LDA run on hexagonal S1 Se1 W1 (P-6m2, no. 187) finished: theoretical VBM–CBM gap = 0.83 eV [experimental value: S1 Se1 W1 (P3m1): optical gap = 1.9 eV (film, 1 layer, 0 K, photoluminescence)]
GW (G₀W₀@LDA) run on WS2 (P63/mmc), +2.4% biaxial strain in the (0001) plane finished: theoretical VBM–CBM gap = 1.23 eV [experimental value: unstrained WS2 (2H, P63/mmc): band gap = 1.4 eV (bulk, indirect)]
B3LYP run on monoclinic Ge1 O4 Si1 (P2_1, no. 4) finished: theoretical VBM–CBM gap = 6.66 eV
HSE06@PBE run on trigonal B1 Ga2 P3 (P3m1, no. 156) finished: theoretical VBM–CBM gap = 1.58 eV
HSE06 run on orthorhombic SnSe (Pnma, no. 62), +0.5% strain applied along the [100] axis (remark: doubtful: the k-points may have missed a band edge, or a crossing of bands) finished: theoretical VBM–CBM gap = 1.00 eV [experimental value: unstrained SnSe (orthorhombic GeS type, Pnma): band gap = 0.9 eV]
HSE06@PBE run on monoclinic Hf1 N4 Si2 (Pm, no. 6), -3% strain applied along the [010] axis finished: theoretical VBM–CBM gap = 3.49 eV
HSE03 run on orthorhombic Al1 N2 Sc1 (Pmmn, no. 59) finished: theoretical VBM–CBM gap = 1.76 eV
GFN1-xTB (tight binding) run on monoclinic C3 Si5 (Cm, no. 8), (001)-plane biaxial strain: -2.4% finished: theoretical VBM–CBM gap = 0.00 eV
GW (G₀W₀@PBE) run on GaSb-I, at 4 GPa finished: theoretical VBM–CBM gap = 0.97 eV [experimental value: GaSb (zincblende, F-43m) at ambient pressure: band gap = 0.81 eV (4 K)]
PBEsol run on rhombohedral Hf2 N7 Ti3 Zr2 (R3m, no. 160), (0001)-plane biaxial strain: +1.5% finished: theoretical VBM–CBM gap = 0.00 eV
PBEsol run on orthorhombic Cr1 N2 Nb1 (Pmm2, no. 25) finished: theoretical VBM–CBM gap = 0.00 eV
PBE+D3(BJ) run on tetragonal Br3 Cd2 Hg1 I3 (I-4m2, no. 119) finished: theoretical VBM–CBM gap = 0.00 eV
HSE06 run on monoclinic As4 Ca1 Mg1 Zn4 (P2/m, no. 10), (001)-plane biaxial strain: -2.4% finished: theoretical VBM–CBM gap = 0.48 eV
revTPSS run on SrAgBi (P63/mmc) finished: theoretical VBM–CBM gap = 0.00 eV
HSE06 run on marcasite-type FeP2 (Pnnm) finished: theoretical VBM–CBM gap = 1.66 eV [experimental value: band gap = 0.4 eV (C18)]
optB88-vdW run on trigonal Nb1 S1 Te1 (P-3m1, no. 164) finished: theoretical VBM–CBM gap = 0.00 eV